DFT results

With r2SCAN+rVV10, we obtain for AgO (Cccm) a volume of 13.8 Å³/atom. When AgO (C2/c) is measured, the volume is 13.33 Å³/atom (diffraction).
Calculations on CdNaAs (Pca2_1) with r2SCAN meta-GGA yield a volume of 25.7 Å³/atom. In experiments on CdNaAs (Pnma), the volume is 22.71 Å³/atom (diffraction).
Calculations on Cd3Te2I2 (P-4m2) with r2SCAN+rVV10 yield a volume of 37.5 Å³/atom.
Calculations on Rb2Al2Sb2O7 (P-3m1) with HSE06 hybrid DFT yield a volume of 18.4 Å³/atom.
With r2SCAN meta-GGA, we obtain for PdSrSi3 (I4mm) a volume of 18.6 Å³/atom.
With HSE06 hybrid DFT, we obtain for CsGeI3 (R3m) a volume of 42.2 Å³/atom. Experimentally, it has a volume of 42.79 Å³/atom (293 K, diffraction).
With r2SCAN meta-GGA, we obtain for InLiI (I4/mmm) a volume of 29.7 Å³/atom.
Calculations on InSrLi7 (Amm2) with r2SCAN meta-GGA yield a volume of 24.4 Å³/atom.
Calculations on Y3S4 (Pm-3m) with r2SCAN meta-GGA yield a volume of 23.6 Å³/atom.
With r2SCAN meta-GGA, we obtain for alpha-quartz GeO2 (P3_121) a volume of 13.6 Å³/atom. In experiments on it, the volume is 13.53 Å³/atom (diffraction).
With r2SCAN meta-GGA, we obtain for CdCaK2P2 (Ibam) a volume of 28.4 Å³/atom.
Calculations on SnLi2Te2 (P-3m1) with r2SCAN+rVV10 yield a volume of 26.6 Å³/atom.
With r2SCAN meta-GGA, we obtain for Al2Ac (P6_3/mmc) a volume of 24.5 Å³/atom.
With r2SCAN meta-GGA, we obtain for Zr2Sb (I4/mmm) a volume of 22.7 Å³/atom.
With HSE06 hybrid DFT, we obtain for Li2GeWO6 (R3) a volume of 9.4 Å³/atom.
Calculations on Y2CF (P-3m1) with r2SCAN meta-GGA yield a volume of 18.1 Å³/atom.
Calculations on Li2ZrIn (Fm-3m) with r2SCAN meta-GGA yield a volume of 17.4 Å³/atom.
Calculations on MgRb2GeS4 (C2) with r2SCAN+rVV10 yield a volume of 28.6 Å³/atom.
With r2SCAN+rVV10, we obtain for PtBa2Te (R-3m) a volume of 37.2 Å³/atom.
Calculations on Ba5Na21B24 (P4/mmm) with r2SCAN meta-GGA yield a volume of 23.1 Å³/atom.
With r2SCAN meta-GGA, we obtain for PtNiY2Sr6 (Amm2) a volume of 40.6 Å³/atom.
Calculations on Bi3Mg3Y (R3m) with r2SCAN meta-GGA yield a volume of 31.3 Å³/atom.
With r2SCAN+rVV10, we obtain for Pb4OSe3 (Pmmn) a volume of 27.2 Å³/atom.
With DFT (PBEsol), we obtain for ZnThPN (R-3m) a volume of 17.7 Å³/atom.